First-principles data

When Ti4CoCu8Al3 (P4/mmm) (-1.6% biaxial strain in the (001) plane) is calculated with HISS (remark: doubtful: the cells may be in different spin or electronic states, so their differences needn't come from the stated change), the DOS within ~0.4 eV of EF is 0.358 states/eV per atom, the spin polarisation of the electronic states near the Fermi level is 5.22 % and the maximum atom-resolved spin moment is 2.331 μ_B.
When CdHg3Zn3Te7 (#160) (ε_biax = +1.2% in the (0001) plane) is calculated with SevenNet-l3i5 (machine-learned potential), the V/N is 34.1 Å^3/atom.
When Tl2Ag2SeS (#46) is calculated with PBEsol, the V/N is 23.5 Å^3/atom.
When In4Al2NAs5 (#156) is calculated with r²SCAN, the V/N is 24.2 Å^3/atom.
We ran HSE06 on Zn5In2S8 (#119) ([110] axis strained by +1.6%, remaining dimensions unchanged) and found that its calculated direct gap Eg,dir is 2.587 eV, its directional harmonic mean hole mass ⟨1/mh*⟩⁻¹ is 0.617 mₑ, its strain energy is 1.152 meV/atom and its σ_uniaxial (tensile > 0) is 1.187 GPa. In the lab, unstrained Zn5In2S8 (P3m1) shows a band gap of 2.88 eV (powder, diffuse reflectance).
When AgCu7O4 (#12) is calculated with PBEsol0, the calculated E_gap is 2.57 eV.
We ran SevenNet-0 (machine-learned potential) on Hf3Ta2C3N2 (#139) and found that its bulk modulus B0 is 282 GPa.
When 9R-BaGeO3 (R-3m) is calculated with TASK, the directional harmonic mean hole mass ⟨1/mh*⟩⁻¹ is 1.970 mₑ.
When Mn3Al2B2 (#65) (moments aligned ferromagnetically) is calculated with LDA, the calculated E_gap is 0.00 eV.
When zinc-blende CdSe (F-43m) (+1.6% biaxial strain in the (110) plane) is calculated with bond-order (force field), the strain energy is 3.834 meV/atom and the direction-averaged in-plane stress σip (positive for tension) is 1.377 GPa.
We ran r²SCAN on MnFe4Ni3 (#5) and found that its lattice parameter a is 5.208 Å, its b lattice parameter is 10.38 Å, its length of lattice vector c is 4.303 Å, its crystallographic density Dx is 8.047 g/cm^3, its ⟨dNN⟩ is 2.483 Å and its conventional-cell β is 126.3 deg.
We ran r²SCAN on Ru2AgCu3 (#38) (uniaxial [001] strain of +3%) and found that its longest Cu–X distance (X = first-shell neighbor) is 3.007 Å and its avg. transverse strain εT is -0.965 %.
When HfZrNb2Ga2 (#129) is calculated with PBEsol+DMFT, the largest paramagnetic-state d-shell local moment at long times is 0.127 μ_B, the maximum short-time (τ = 0) d-shell moment is 1.732 μ_B and the quasiparticle mass enhancement 1/Z is 1.057.
We ran PBEsol on InGaO3 (P61) (-3% uniaxial strain along [0001]) and found that its V/N is 15.7 Å^3/atom. Measurements on unstrained InGaO3 (P63/mmc) find a volume of 11.42 Å³/atom (diffraction).
We ran MS1 on C2H6Mg (#14) and found that its calculated direct gap Eg,dir is 3.124 eV.
We ran GW (G0W0 from HSE06) on MgIn2SnO6 (#164) and found that its calculated direct gap Eg,dir is 2.154 eV and its optical transition energy (median) is 9.813 eV.